[r2SCAN] GaSmRbH₇ [P-1]: V/N = 14.8 Å^3/atom
[r²SCAN+rVV10] ZrMgY₂Te₆ [P2], without spin polarization: V/N = 32.4 Å^3/atom
[r2SCAN] Cs₈CrO₅N₉F [C2]: V/N = 25.2 Å^3/atom
[r²SCAN+rVV10] CuBa₄N₃ [P2₁/c]: V/N = 24.5 Å^3/atom
[r2SCAN] Zn3In2O4 [P-3m1], no spin: V/N = 14.6 Å^3/atom
[r2SCAN] Ga₂Y [P6/mmm]: V/N = 20.8 Å^3/atom; vs experiment: volume = 21.05 Å³/atom (diffraction)
[r²SCANh] ordered Ba₁.₅Sr₀.₅VWO₆ [R-3]: V/N = 13.5 Å^3/atom
[HSE06] quartz-type BPO4 [P3121]: V/N = 9.7 Å^3/atom; vs experiment: volume = 9.48 Å³/atom (diffraction)